Simulation summary

- double perovskite Ba2NiWO6: HSE06+D3 volume 13 Å³ per atom; vs measured: volume 13.11 Å³/atom (diffraction)
- VCo3 (P63/mmc): vdW-DF-cx total magnetic moment per atom 0.0 μ_B/atom
- carlinite (Tl2S): SCAN formation energy from the elements -0.4 eV per atom; vs measured: Tl2S (anti-CdI2 type): formation enthalpy -97 kJ/mol
- zinc-blende AlP (F-43m): vdW-DF2 length of lattice vector a 5.568 Å; vs measured: a = 5.451 Å (sphalerite, 298 K)
- Sr5Nb4O15 (P-3c1, trigonal): PBE0 computed bandgap energy 5.2 eV; vs measured: optical gap 4.04 eV (at an unstated temperature, from the onset of diffuse reflectance, on a powder)
- Gd2CuO4 (I4/mmm, tetragonal): BLYP length of lattice vector a 3.953 Å, length of lattice vector c 12.154 Å; vs measured: a = 3.89, c = 11.85 Å (tetragonal)
- Cs2AgBiCl6 double perovskite: revPBE volume 35 Å³ per atom; vs measured: volume 31.43 Å³/atom (293 K, diffraction)
- NaNO2 (Imm2, orthorhombic): revPBE+D3 isotropic shear modulus 11.2 GPa, Young's modulus of a randomly oriented polycrystal 29.4 GPa, Poisson coefficient ν in the isotropic approximation 0.309, single-crystal elastic constant C11 30.7 GPa, single-crystal elastic constant C12 19.9 GPa, single-crystal elastic constant C13 9.5 GPa
- A15 V3Ga: PBE length of lattice vector a 4.784 Å; vs measured: a = 4.816 Å (A15)
- Hf3Ge2 (P4/mbm, tetragonal): r2SCAN0 formation energy from the elements -0.8 eV per atom
- cubic BAs: r2SCANh high-frequency dielectric constant ε∞ 8.95
- potassium blue bronze (K3Mo10O30): rev-vdW-DF2 P-wave velocity 4.85 km s⁻¹, S-wave velocity VS 2.90 km s⁻¹, Debye temp. 360 K; vs measured: K0.30MoO3 (alloy, C2/m): Debye temperature 320 K (calorimetric, low-temperature specific heat)
- perovskite GdMnO3: AM05 computed bandgap energy 0.0 eV; vs measured: band gap 1.2 eV (UV-visible absorption)
- rutile MnF2 (P42/mnm, tetragonal): rVV10 P-wave velocity 5.65 km s⁻¹, S-wave velocity VS 2.48 km s⁻¹, Debye temp. 339 K; vs measured: longitudinal speed of sound 5.71 km/s (rutile, polycrystal), transverse speed of sound 2.76 km/s (rutile, polycrystal), Debye temperature 397.6 K (rutile, 298 K, from elastic constants, from Hill average sound velocities at room temperature, resonance)
- face-centered cubic Pb: PBEsol, at 300 K with vibrations, on the crystal relaxed again in that volume 31 Å³ per atom; vs measured: volume 30.32 Å³/atom (diffraction)
- B2 TlCl, structure from r2SCAN with the rVV10 vdW correction: r2SCAN+rVV10 with independent particles and G0W0's gap high-frequency dielectric constant ε∞ 4.74; vs measured: electronic permittivity 5.1 (table mostly at 300 K)
- Ti2GeC MAX phase: vdW-DF-cx K0 167 GPa; vs measured: bulk modulus 211 GPa (298 K, compression)
- LiH (Fm-3m, cubic): MS2 P-wave velocity 10.9 km s⁻¹, S-wave velocity VS 7.48 km s⁻¹, Debye temp. 1221 K; vs measured: longitudinal speed of sound 10.05 km/s (polycrystal, 298 K, 7Li isotope, ultrasound), transverse speed of sound 6.7 km/s (polycrystal, 298 K, 7Li isotope, shock waves), Debye temperature 1083 K (300 K, from elastic constants, from ultrasonic elastic constants)
- rhombohedral B4C: RPBE εs 9; vs measured: static permittivity 10 (rhombohedral)
- Ba2ZrS4 (I4/mmm): PBE+D3 length of lattice vector a 4.941 Å, length of lattice vector c 15.659 Å; vs measured: a = 4.854, c = 15.911 Å (single crystal, 100 K, single-crystal X-ray diffraction)
- B2 RuGa: r2SCAN+D3 total magnetic moment per atom 0.0 μ_B/atom
- CrAs (Pnma, orthorhombic): r2SCAN0 (remark: in its own antiferromagnetic order) total magnetic moment per atom 0.0 μ_B/atom; vs measured: CrAs (zincblende, F-43m): saturation moment per atom 1.5 μB (film, 300 K, epitaxial on GaAs(001), field in plane, SQUID magnetometry)
- orthorhombic CaZrO3 (Pnma, orthorhombic): HSE06+D3 computed bandgap energy 5.7 eV
- GdPd3 (Pm-3m, cubic): vdW-DF3-opt2 formation energy from the elements -0.9 eV per atom; vs measured: formation enthalpy -319 kJ/mol (powder, direct synthesis calorimetry)
- rock-salt KCl (Fm-3m): LAK ωTO(Γ) 162 cm-1; vs measured: zone-centre TO phonon 142 cm⁻¹ (infrared reflectivity oscillator fit)
- α-SnSe (Pnma), on the r2SCAN+rVV10 structure: AFQMC (remark: in a supercell of 16 atoms, carried to the infinite crystal by the RPA) volume 27 Å³ per atom; vs measured: SnSe (Fm-3m): volume 27.27 Å³/atom (diffraction)
- InVO4 (Cmcm): PBEsol length of lattice vector a 5.735 Å, cell length b 8.549 Å, length of lattice vector c 6.641 Å; vs measured: a = 5.758, b = 8.53, c = 6.587 Å (powder X-ray diffraction, on the paper's own axes)
- tetragonal ZnF2, geometry: r2SCAN: r2SCAN with independent particles and HSE06's gap, where absorption reaches 1 per μm computed opt. band gap 7.21 eV; vs measured: band gap 7.0 eV
- α-MoSi2 (I4/mmm, tetragonal): B3LYP K0 198 GPa; vs measured: bulk modulus 193.5 GPa (tetragonal, sample density 6.041 g/cm3, about 97% dense)
- chalcopyrite CdSiAs2 (I-42d): LAK volume 25 Å³ per atom
- Fe4O5 (Cmcm, orthorhombic): r2SCANh local spin moment on Fe 3.78 Bohr magnetons, local spin moment on O 0.20 Bohr magnetons
- SnP2S6 (R3), on the r2SCAN+rVV10 structure: r2SCAN+rVV10 with independent particles and HSE06's gap, where absorption reaches 1 per μm (remark: by direct transitions alone, 0.25 eV above the indirect gap) computed opt. band gap 2.41 eV; vs measured: band gap 2.3 eV (layered rhombohedral R3, single crystal, UV-Vis-NIR transmission)